* GdIrSi3 (space group I4mm, tetragonal): r²SCAN average volume per atom 17 Å^3/atom
* Heusler LuCu2In (space group Fm-3m, cubic): GGA-PBE average volume per atom 18 Å^3/atom; vs observed: volume 17.24 Å³/atom (diffraction)
* KBi2Cl7 (space group Cmmm, orthorhombic): r2SCAN+rVV10 average volume per atom 31 Å^3/atom
* PbMnTc2O6 (space group P42mc, tetragonal): r2SCAN+U average volume per atom 12 Å^3/atom
* lithium aluminum disulfide (LiAlS2) (space group I-42d, tetragonal): r²SCAN average volume per atom 20 Å^3/atom
* lithium aluminum tetrafluoride (LiAlF4) (space group F-43m, cubic): GGA-PBE average volume per atom 23 Å^3/atom
* CrMo2O5 (space group P-1): r2SCAN+U average volume per atom 11 Å^3/atom
* SrAs2O6 (space group P-31m, trigonal): HSE average volume per atom 12 Å^3/atom
* Mn2FeSe4 (space group I-42m): r²SCAN average volume per atom 25 Å^3/atom
* Pd7Ga2 (space group C2/m, monoclinic): GGA-PBE average volume per atom 15 Å^3/atom
* K2MnTiCl6 (space group Pmc21, orthorhombic): r2SCAN+U average volume per atom 26 Å^3/atom
* Rb6Mn7F20 (space group C2/m): r2SCAN+U average volume per atom 16 Å^3/atom
* KBaYCl6 (space group P-6, hexagonal): r2SCANh average volume per atom 26 Å^3/atom
* NaLuTe2 (space group Fd-3m, cubic): GGA-PBE average volume per atom 31 Å^3/atom
* KAcFe2O6 (space group Fm-3m, cubic): r2SCAN+U average volume per atom 12 Å^3/atom
* Na2Fe3O6 (space group C2/m, monoclinic): r2SCAN+U+rVV10 average volume per atom 11 Å^3/atom
* FrPb2FeO6 (space group Pm, monoclinic): r2SCAN+U average volume per atom 20 Å^3/atom
* CaCdO2 (space group Pmmm, orthorhombic): HSE average volume per atom 13 Å^3/atom
* ErRu2In (space group Fm-3m): r²SCAN average volume per atom 18 Å^3/atom
* Ni2Te3 (space group R-3m, rhombohedral): r2SCAN+rVV10 average volume per atom 21 Å^3/atom
* LiCu3TiS4 (space group P-43m, cubic): r2SCAN+rVV10 average volume per atom 18 Å^3/atom
* beryllium dihydride (BeH2) (space group C222, orthorhombic): HSE average volume per atom 8 Å^3/atom; vs observed: BeH2 (Ibam): volume 8.09 Å³/atom (diffraction)
* Ba2NiC2Te (space group P2/c, monoclinic): r2SCAN+rVV10 average volume per atom 28 Å^3/atom
* (SO2)(SOF2) (space group P1, triclinic): r2SCAN+D4 average volume per atom 17 Å^3/atom